First-principles data

crystal & space group & system & experimental value & theory & remark & result \\
\hline
orthorhombic O4PbZr & Cmmm & keeping the ZrSnO4 lattice & - & RS-DDH & - & calculated band gap 3.26 eV \\
tetragonal germanium disulfide & I-42d & +2.4% [110] uniaxial strain, lateral dimensions fixed & - & MACE-MPA-0 (machine-learned potential) & without LO-TO splitting & highest zone-center phonon frequency 350 cm-1 \\
In2AsN & P4/mmm & - & - & r²SCAN & doubtful: the cell and its end members may not have kept one structure & energy of mixing from InN and InAs in the Fm-3m structure 464.9 meV/atom \\
hexagonal BiCuIn & P6_3mc & - & - & AM05 & - & volume 23.3 Å³/atom \\
indium antimonide-IV & Cmcm & uniaxial [100] strain of -1.2% & unstrained InSb (zincblende, F-43m): highest zone-centre phonon = 179.6 cm⁻¹ (300 K, polarized micro-Raman) & GGA-PBEsol & without LO-TO splitting & highest zone-center phonon frequency 144 cm-1 \\
orthorhombic tin & Cmcm & - & Sn (I41/amd): Debye temperature = 200 K (calorimetric, limit T to 0 K) & r²SCAN & - & elastic Debye temperature 194.9 K \\
monoclinic O6Se2Sn & P2_1/c & (100) biaxial strain, ε = +2.4% & - & HSE & - & lowest optical phonon at the zone centre (negative if imaginary) 27.09 cm⁻¹ \\
trigonal MgS2Sn & P3m1 & - & - & GGA-PBEsol & - & elastic Debye temperature 250.2 K \\
trigonal GaN2Nb & P3m1 & - & - & HSE & - & density of states within about 0.2 eV of the Fermi level 0.324 states/eV per atom; mean Fermi velocity 4.517 10⁵ m/s; elastic constant C11 257.5 GPa; elastic constant C12 192.5 GPa; elastic constant C13 130.9 GPa; elastic constant C33 403.7 GPa \\
trigonal CaS3Sn2 & P-3m1 & - & - & GGA-PBEsol & - & formation energy -1.00 eV/atom \\
orthorhombic Mg3S2Se & Immm & - & - & LDA & - & formation energy -1.41 eV/atom \\
tetragonal AuC2Cs & P4_2/mmc & - & - & GGA-PBEsol & - & hole mass (harmonic mean over directions) 0.775 m_e; elastic constant C11 192.6 GPa; elastic constant C12 2.73 GPa; elastic constant C13 5.99 GPa; elastic constant C33 13.90 GPa \\
Ga3NAs2 & I-4m2 & - & - & r2SCAN0 & - & calculated smallest direct gap 1.088 eV \\
tetragonal Al3BNi8 & P422 & - & - & MS1 & - & formation energy -0.16 eV/atom \\
tetragonal Ga2S2Te & I4_1md & (110) biaxial strain, ε = -0.75% & - & HSE & - & calculated smallest direct gap 3.109 eV \\
monoclinic Hf3S4Te2 & C2/m & (100) biaxial strain, ε = -1% & - & rVV10 & - & lowest optical phonon at the zone centre (negative if imaginary) 47.92 cm⁻¹ \\
rhombohedral Ga7NP3Sb3 & R3m & - & - & LDA & - & density of states within about 0.4 eV of the Fermi level 0.136 states/eV per atom \\
monoclinic ordered Nb0.4Ta0.6 & C2/m & keeping the Nb2Mo3 lattice & - & r²SCAN & - & lowest optical phonon at the zone centre (negative if imaginary) 83.85 cm⁻¹ \\
hexagonal lanthanum oxide & - & +2% [1-100] uniaxial strain, lateral dimensions fixed & - & vdW-DF-cx & - & energy relative to the unstrained cell 4.367 meV/atom; uniaxial stress, positive in tension 4.234 GPa \\
Hf3VCN3 & I4mm & - & - & LDA & not the ground state & density of states within about 0.2 eV of the Fermi level 0.472 states/eV per atom; spin polarisation near the Fermi level 20.44 %; largest spin moment on one atom 0.461 μB \\
Pd5AgSi & P4/mmm & - & - & GGA-PBEsol & - & calculated band gap 0.00 eV \\
trigonal AlAs2In2Sb & P3m1 & - & - & HSE & - & elastic constant C44 27.05 GPa; Poisson's ratio (Hill average) 0.272; Vickers hardness (empirical estimate) 4.536 GPa; longitudinal speed of sound in a polycrystal 4.334 km/s; transverse speed of sound in a polycrystal 2.427 km/s; elastic Debye temperature 262.8 K \\
rhombohedral Cd3Mg2Se3Te2 & R3m & uniaxial [0001] strain of -1.2% & - & B1WC & - & calculated smallest direct gap 1.247 eV \\
rhombohedral Au2SbSn & R-3m & (11-20) biaxial strain, ε = +1.5% & - & HSE12s & - & volume 23.3 Å³/atom \\
HfNiSi & P4/nmm & - & - & r2SCAN+rVV10 & - & density of states within about 0.2 eV of the Fermi level 0.479 states/eV per atom \\
rhombohedral Al2As2Ga3P3 & R3m & - & - & GGA-PBEsol & - & transverse speed of sound in a polycrystal 3.421 km/s; elastic Debye temperature 408.6 K \\
B2PAs & P-4m2 & at 16 GPa & - & HSE & - & calculated smallest direct gap 1.922 eV \\
chalcopyrite AgAlSe2 & I-42d & - & band gap = 2.55 eV (chalcopyrite) & r2SCAN+D3(BJ)-ATM & - & calculated smallest direct gap 1.825 eV \\
tetragonal CdGe2P4Pb & I-4 & - & - & MS-B86bl & - & calculated band gap 0.00 eV \\
Fe3Si & Fm-3m & -2.4% uniaxial strain along [001], other dimensions held & - & r²SCAN & - & lowest optical phonon at the zone centre (negative if imaginary) 253.4 cm⁻¹ \\
Ta3MoSiP3 & Amm2 & - & - & r2SCAN+D3(BJ)-ATM & - & density of states within about 0.2 eV of the Fermi level 0.229 states/eV per atom \\
monoclinic ordered Sr0.5Ca0.5O2 & C2 & (001) biaxial strain, ε = -1.5% & - & GGA-PBEsol & - & energy relative to the unstrained cell 3.175 meV/atom; mean in-plane stress, positive in tension -2.261 GPa \\